Task: estimate the r2SCAN meta-GGA result for Y<sub>4</sub>As<sub>2</sub>Te<sub>3</sub> (P-43m).
Answer: enthalpy of formation -1.07 eV/atom

Q: What does MS2 give for BaPbZr<sub>2</sub>O<sub>6</sub> (Cmcm) (remark: doubtful: it includes the strain energy of another functional's geometry)?
A: The enthalpy of formation is -3.07 eV/atom.

Q: What does DFT (PBEsol) give for CoAgBr<sub>2</sub> (R3m)?
A: The enthalpy of formation is 0.00 eV/atom.

Task: estimate the PET-OMat-S (machine-learned potential) result for Ti3MoSi4 (Pm).
Answer: enthalpy of formation -0.65 eV/atom

Task: estimate the DFT (PBEsol) result for NiCoAl<sub>2</sub> (P4/mmm).
Answer: enthalpy of formation -0.63 eV/atom

Q: What does r2SCAN meta-GGA give for Ba<sub>2</sub>TeSeO<sub>6</sub> (Pm) (remark: doubtful: it includes the strain energy of another functional's geometry)?
A: The enthalpy of formation is -2.12 eV/atom.

Q: What does DFT (PBEsol) give for PbMn<sub>2</sub>SeTe<sub>2</sub> (Imm2)?
A: The enthalpy of formation is -0.02 eV/atom.

Task: estimate the DFT (PBE) result for Ba<sub>2</sub>ZrTiO<sub>6</sub> (P4/mmm) (initial symmetry P4/mmm) (remark: doubtful: it includes the strain energy of another functional's geometry).
Answer: enthalpy of formation -3.15 eV/atom

Q: What does DFT (PBEsol) give for Na<sub>2</sub>Cd<sub>3</sub>S<sub>4</sub> (P-43m)?
A: The enthalpy of formation is -0.70 eV/atom.

Q: What does MACE-MPA-0 (machine-learned potential) give for Mg2Si (Fm-3m)?
A: The enthalpy of formation is -0.11 eV/atom.
In experiments on Mg2Si (Fm-3m), the formation enthalpy is -67 kJ/mol.

Task: estimate the MACE-MPA-0 (machine-learned potential) result for Mn<sub>3</sub>Co<sub>2</sub>Ni<sub>7</sub> (P2/m).
Answer: enthalpy of formation -0.08 eV/atom

Q: What does rev-vdW-DF2 give for MoSeTe (R3m)?
A: The enthalpy of formation is -0.44 eV/atom.